First-principles data

- trigonal Al1 As1 In1 P1 (space group P3m1, trigonal), (11-20) surface, 4.1 Å film: HSE06@PBE ionisation energy 6.0 eV
- tetragonal Ag1 F1 S1 Sr1 (space group P4/nmm, tetragonal), (100) surface, 8.1 Å film: GGA-PBEsol ionisation energy 3.9 eV
- tetragonal Al1 Na1 Si1 (space group P4/nmm, tetragonal), (100) surface, 16.4 Å film: r²SCAN ionisation energy 3.4 eV
- CdZnSSe (space group P3m1), (11-20) surface, 6.2 Å film: GGA-PBE ionisation energy 6.0 eV
- monoclinic hafnium(IV) oxide (space group P21/c, monoclinic), (001) surface, 13.2 Å film: GGA-PBEsol ionisation energy 7.1 eV
- cubic boron monophosphide, (110) surface, 11.2 Å film: r2SCAN+D3(BJ) ionisation energy 5.7 eV
- tetragonal LiAlO2 (lithium aluminium oxide) (space group P41212, tetragonal), (001) surface, 7.8 Å film: RPBE ionisation energy 6.2 eV
- α-copper indium selenide, (110) surface, 4.1 Å film: DFT-LDA ionisation energy 5.5 eV; vs experiment: CuInSe2 (I-42d): ionisation energy = 5.65 eV (single crystal, (011) face, photoelectron spectroscopy)
- Sc2F3Br3 (space group R3), sheet, 5 layers: PBE+D3(BJ) (remark: doubtful) ionisation energy 3.4 eV
- wolframite-type zinc tungsten oxide, (001) surface, 5.0 Å film: vdW-DF ionisation energy 7.8 eV
- monoclinic Bi1 Sb3 Se4 Te2 (space group Pm, monoclinic), atomically thin sheet, 2 layers: r²SCAN ionisation energy 5.3 eV
- orthorhombic Al1 Ga1 N2 (space group Pmn21, orthorhombic), (100) surface, 7.9 Å film: PBE+D3(BJ) ionisation energy 5.8 eV
- beta-zirconium chloronitride, atomically thin sheet, 1 layer: optB88-vdW ionisation energy 7.0 eV
- orthorhombic Ga1 In2 Sb3 (space group Imm2, orthorhombic), (010) surface, 20.3 Å film: r²SCAN ionisation energy 4.6 eV
- Br2 Nb1 Se2, Hf incorporated on the Nb sublattice in a sheet, 1 in 6: GGA-PBEsol ionisation energy 5.0 eV
- AlGaO3 (space group R3c), (11-20) surface, 7.3 Å film: PBE+D4 ionisation energy 7.0 eV
- pyrite-type silicon diphosphide (space group Pa-3, cubic), (001) surface, 5.7 Å film: MS2 ionisation energy 4.8 eV
- monoclinic Br4 Co1 Ni1 (space group C2/m, monoclinic), atomically thin sheet, 2 layers: HSEsol ionisation energy 7.2 eV
- monoclinic ZrTiO4 (zirconium titanate) (space group P2/c, monoclinic), (001) surface, 7.7 Å film: HSEsol ionisation energy 7.3 eV
- CdHgSe2 (space group P3m1), (11-20) surface, 4.3 Å film: GGA-PBE ionisation energy 5.5 eV
- SnSSe (space group Imma), (110) surface, 5.3 Å film: r²SCAN ionisation energy 5.9 eV
- wurtzite CuCl (space group P63mc), (10-10) surface, 12.9 Å film: GGA-PBE ionisation energy 5.3 eV
- orthorhombic As (arsenic) (space group Cmce, orthorhombic), atomically thin sheet, 2 layers: PBE+D3(BJ) ionisation energy 4.2 eV
- monoclinic Cd1 Pb3 Te4 (space group C2/m, monoclinic), (100) surface, 21.9 Å film: r²SCAN ionisation energy 4.2 eV